Calculated properties

Task: estimate the PBEsol result for La2ScZn (#99).
Answer: formation energy -0.13 eV/atom

Q: What does MACE-MPA-0 (machine-learned potential) give for Y3BiC6N12 (#146)?
A: The formation energy is -0.65 eV/atom.

Task: estimate the r2SCAN result for Heusler CeCu2In (remark: doubtful: it includes the strain energy of another functional's geometry).
Answer: formation energy -0.28 eV/atom

Task: estimate the WC result for Hg3TeSe2 (#36) (remark: doubtful: it includes the strain energy of another functional's geometry).
Answer: formation energy -0.19 eV/atom

Task: estimate the r²SCAN+SOC result for L12 ScRh3.
Answer: formation energy -0.65 eV/atom
When it is measured, the formation enthalpy is -207 kJ/mol (give or take 0.015, by direct synthesis calorimetry).

Q: What does MACE-MPA-0 (machine-learned potential) give for V12Ir3Rh (Fm-3)?
A: The formation energy is -0.44 eV/atom.

Q: What does r2SCAN give for SrSnS2 (#8)?
A: The formation energy is -1.46 eV/atom.

Task: estimate the r²SCAN+D3(BJ) result for Au4SiO4 (#86) (remark: doubtful: it includes the strain energy of another functional's geometry).
Answer: formation energy -0.78 eV/atom

Q: What does BEEF-vdW give for Hf6CoPd2 (#38) (remark: doubtful: it includes the strain energy of another functional's geometry)?
A: The formation energy is -0.33 eV/atom.

Q: What does r2SCAN give for coesite (SiO2)?
A: The formation energy is -3.04 eV/atom.
In the lab, SiO2 (C2/c) shows a formation enthalpy of -907.7 kJ/mol (298.15 K, lead borate solution calorimetry against quartz).

Q: What does HSE06+D3(BJ) give for TiSn4S7Se3 (#156) (remark: doubtful: it includes the strain energy of another functional's geometry)?
A: The formation energy is -0.70 eV/atom.

Q: What does optPBE-vdW give for Ag2CdSiS2Se2 (#42) (remark: doubtful: it includes the strain energy of another functional's geometry)?
A: The formation energy is -0.42 eV/atom.